First-principles data

1. CeAl2 (Fd-3m): revPBE cell volume per atom 21.4 A^3/atom; vs experiment: volume 21.74 Å³/atom (diffraction)